DFT results

| Compound | Space group | System | experiment | Method | Remark | Result |
|---|---|---|---|---|---|---|
| FePt | Pm-3m | - | FePt (chemically ordered): ordered moment = 2.8 μB (for Fe, neutron diffraction) | PBE | not the ground state | density of states within about 0.2 eV of the Fermi energy 1.340 states/eV per atom; mean Fermi velocity ⟨v_F⟩ 3.081 10⁵ m/s; spin polarization ratio near the Fermi energy -81.30 %; largest on-site spin moment 3.021 Bohr magnetons |
| SnPtS4 | P3m1 | +0.8% biaxial strain in the (0001) plane | - | LDA | - | m_e* 0.53 m_0 |
| GaAl2N3 | P-3m1 | - | - | PBEsol | - | lattice parameter a 2.903 Å; unit cell dimension c 7.116 Å; density ρ 5.296 g/cc; mean nearest-neighbour (NN) spacing 2.042 Å; shortest Ga–X distance (X in the first shell) 2.090 Å; distance from gallium to the furthest atom in its first coordination sphere 2.090 Å |
| Ni3Cu3Sn2 | Pmm2 | +2.4% uniaxial strain along [001] | - | PBE | - | density of states within about 0.2 eV of the Fermi energy 0.569 states/eV per atom; strain energy per atom 2.083 meV/atom; uniaxial normal stress (compression negative) 1.988 GPa |
| CoNi3Si8 | Cmmm | - | - | PBEsol | - | lattice parameter a 7.571 Å; length of lattice vector b 10.70 Å; unit cell dimension c 3.790 Å; density ρ 4.974 g/cc; mean nearest-neighbour (NN) spacing 2.301 Å; shortest Ni–X distance (X in the first shell) 2.312 Å |
| CdZn3O4 | P3m1 | +4.5% uniaxial strain along [0001], other dimensions held | - | PBEsol | - | strain energy per atom 17.02 meV/atom; uniaxial normal stress (compression negative) 9.412 GPa |
| cubic potassium hexabromostannate | - | - | - | r2SCAN | doubtful | m_h* (harmonic average over directions) 1.124 m_0 |
| copper(II) chloride (CuCl2) | P4/mmm | - | CuCl2 (C2/m): volume = 21.92 Å³/atom (diffraction) | PBEsol+D3(BJ) | - | atomic volume 23.3 A^3/atom |
| TaSiC2 | P3m1 | -1.5% biaxial strain in the (0001) plane | - | PBEsol | - | lattice parameter a 3.153 Å; unit cell dimension c 11.04 Å; density ρ 8.141 g/cc; mean nearest-neighbour (NN) spacing 1.953 Å; shortest C–X distance (X in the first shell) 1.903 Å; distance from carbon to the furthest atom in its first coordination sphere 2.160 Å |
| SnPbSeTe | - | 2D form | - | WC | doubtful | valence band maximum below the vacuum level 3.80 eV |
| Sr2TiRuO6 | I4/m | +1% biaxial strain in the (001) plane | - | PBE | - | atomic volume 12.5 A^3/atom |
| In2Ga3As5 | R3m | +1% biaxial strain in the (0001) plane | - | PBEsol | - | atomic volume 25.3 A^3/atom |
| ZrSiC2 | P3m1 | P3m1 order with 12% unlike pairs | - | MACE-MPA-0 (machine-learned potential) | - | formation energy per atom -0.06 eV/atom |
| TaV2WCN3 | P3m1 | - | - | PBE | - | formation energy per atom -0.64 eV/atom |
| iridium oxide (IrO2) | P4_2/mnm | -2% uniaxial strain along [110] | unstrained IrO2 (P42/mnm): density = 11.7 g/cm³; unstrained IrO2 (rutile, P42/mnm): a = 4.49, c = 3.14 Å | r2SCAN | - | lattice parameter a 4.444 Å; unit cell dimension c 3.182 Å; density ρ 11.86 g/cc; mean nearest-neighbour (NN) spacing 1.946 Å; shortest Ir–X distance (X in the first shell) 1.928 Å; distance from iridium to the furthest atom in its first coordination sphere 1.999 Å |
| PtNi3Al4 | P4/mmm | - | - | PBEsol | - | formation energy per atom -0.73 eV/atom |